crystal & symmetry & case & functional & calculated energy band gap [eV] & experiment \\
\hline
NaLi2MoF6 & R-3 & +3% uniaxial strain along [0001] & LC-ωPBE & 10.57 & - \\
ordered Al$_{0.5}$Ga$_{1.5}$Se$_2$Te & No. 8 & - & evGW@r2SCAN & 2.27 & - \\
gallium aluminum nitride (Ga$_2$AlN$_3$) & No. 164 & - & HSE03 & 2.74 & Ga2AlN3 (alloy, P63mc): band gap = 4.09 eV (film, photoluminescence peak) \\
MgSbSe2I & C2/m & +0.8% uniaxial strain along [100] & r2SCAN+rVV10 & 1.54 & - \\
lithium silver aluminum sulfide (LiAgAl$_2$S$_4$) & No. 121 & - & r²SCAN & 2.89 & - \\
yttrium silver telluride (YAgTe$_2$) & No. 164 & - & DD-r2SCANH & 1.33 & - \\
intermetallic Ni$_3$CuAl$_2$ & No. 123 & - & GGA-PBEsol & 0.00 & - \\
intermetallic Ti$_2$TaIn & No. 123 & - & WC & 0.00 & - \\